compound; symmetry; case; method; remark; result; experimental value
rutile SnO2; -; +1.5% biaxial strain in the (110) plane; DFT-LDA; -; theoretical Eg^dir 0.627 eV; unstrained SnO2 (rutile, P42/mnm): band gap = 3.5 eV
AlSc2N3; C2/m; C2/m order with 44% unlike pairs; r²SCAN; -; relative energy vs. the C2/m ordering with 50% heteroatomic pairs -29.93 meV/atom; -
In4Ga2P3As3; Cm; -; AM05; -; theoretical Eg^dir 0.279 eV; -
monoclinic Zr2CN; C2/m, monoclinic; -1.6% uniaxial strain along [010]; DFT-LDA; -; "density of states within about 0.4 eV of the Fermi energy 0.284 states/eV per atom; E_strain 4.156 meV/atom; uniaxial stress σ (positive in tension) -6.757 GPa"; -
orthorhombic TaSiCSn; Pmm2, orthorhombic; at 10 GPa; GGA-PBE; -; volume 15.9 Å^3/atom; -
trigonal Zn2STe; P3m1, trigonal; -0.75% biaxial strain in the (11-20) plane; HSE06@PBE; -; theoretical band-gap energy 1.09 eV; unstrained ZnS0.5Te0.5 (alloy): band gap = 2.36 eV
Ni2SiAl; P4/mmm; -; MACE-MPA-0 (machine-learned potential); -; "shear modulus (VRH average) 44.10 GPa; modulus of elasticity (Hill average) 122.4 GPa; elastic tensor component C11 285.8 GPa; elastic tensor component C12 90.68 GPa; elastic tensor component C13 174.4 GPa; elastic tensor component C33 185.4 GPa"; -
tetragonal FePd2Ni3; P4mm, tetragonal; -; MACE-MPA-0 (machine-learned potential); -; volume 12.7 Å^3/atom; -
hexagonal Lu4Mn5Fe3; P63/mmc, hexagonal; -; GGA-PBE; -; ΔHf -0.06 eV per atom; -
YAlO3; Imma; -; PW91; -; harmonic average of the effective mass of holes over crystal directions 1.014 m0; -
monoclinic MgZnSi2O6; C2/c, monoclinic; +1.5% shear strain between [100] and [010]; rigid-ion Morse (force field); -; "E_strain 0.366 meV/atom; shear stress σs 0.706 GPa"; -
antiperovskite La3AlC; -; +2.4% shear strain between [110] and [001]; DFT-LDA; -; "density of states within about 0.2 eV of the Fermi energy 0.737 states/eV per atom; E_strain 1.677 meV/atom; shear stress σs 0.823 GPa"; -
cubic perovskite TlGeI3; -; -; r²SCAN; -; ΔHf -0.56 eV per atom; -
orthorhombic TaTi2C3; Immm, orthorhombic; -; GGA-PBE; -; density of states within about 0.2 eV of the Fermi energy 0.272 states/eV per atom; -
rhombohedral AlGa3O6; R3, rhombohedral; -; GGA-PBEsol; -; volume 9.4 Å^3/atom; -
alpha-Si3N4; P31c, trigonal; -1% biaxial strain in the (10-10) plane; GGA-PBEsol; without LO-TO splitting; ω_max(Γ) 1031 1/cm; unstrained Si3N4 (P31c): highest zone-centre phonon = 1034 cm⁻¹ (powder, Raman spectroscopy at room temperature)